* titanium orthosilicate (Cmmm, orthorhombic): GGA-PBEsol bulk modulus B 256 GPa
* Ga8P5As3 (Pm): GFN1-xTB (tight binding) bulk modulus B 64 GPa
* ZrSiS (P4/nmm): MACE-MPA-0 (machine-learned potential) bulk modulus B 144 GPa [experimental value: bulk modulus = 141 GPa (tetragonal PbFCl-type, high-pressure synchrotron XRD)]
* Ce2SbBi (R-3m, rhombohedral): PET-OMat-S (machine-learned potential) bulk modulus B 56 GPa
* L12 TiZn3 (Pm-3m): LDA bulk modulus B 128 GPa
* Co6NbTi (P4/mmm, tetragonal): PET-OMat-S (machine-learned potential) bulk modulus B 199 GPa
* gold: PW91 bulk modulus B 144 GPa [experimental value: bulk modulus = 167 GPa]
* MgCuZn2O4 (Cm): MACE-MPA-0 (machine-learned potential) bulk modulus B 120 GPa
* Ti3VSi4 (Pmmm): PET-OMat-S (machine-learned potential) bulk modulus B 139 GPa
* Pb2CGe (P3m1, trigonal): MACE-MPA-0 (machine-learned potential) bulk modulus B 50 GPa
* Al2PAs (R3m, rhombohedral), constrained to the Ga2PAs lattice: GGA-PBE bulk modulus B 73 GPa
* Ga4As2NSb (Pm, monoclinic): PET-OMat-S (machine-learned potential) bulk modulus B 63 GPa
* Rb4HgP2 (R-3m): GGA-PBEsol bulk modulus B 16 GPa
* Li3ScAs2Mo2O14 (P-1, triclinic): MACE-MPA-0 (machine-learned potential) bulk modulus B 67 GPa
* AlY2Sc3N6 (C2/m, monoclinic): PET-MAD-S 1.6 (machine-learned potential) bulk modulus B 178 GPa
* Ti2SrGeO6 (P4/mmm, tetragonal): MACE-MPA-0 (machine-learned potential) bulk modulus B 169 GPa
* Ta2S5 (C2/m, monoclinic): GGA-PBE bulk modulus B 28 GPa
* Pb3S2Se (P-3m1, trigonal): LDA bulk modulus B 62 GPa
* CuCaSe2 (P4/mmm, tetragonal): GGA-PBEsol bulk modulus B 54 GPa
* L12 AuPd3: GGA-PBE bulk modulus B 162 GPa
* TaBiPb2O6 (R-3, rhombohedral): GGA-PBE bulk modulus B 104 GPa
* GaTlCo4Fe2 (R-3m, rhombohedral): PET-OMat-S (machine-learned potential) bulk modulus B 158 GPa
* Ba4KSb3O (I4/mcm, tetragonal): SevenNet-0 (machine-learned potential) bulk modulus B 19 GPa
* Zn2SeTe (R-3m, rhombohedral): PET-MAD-S 1.6 (machine-learned potential) bulk modulus B 68 GPa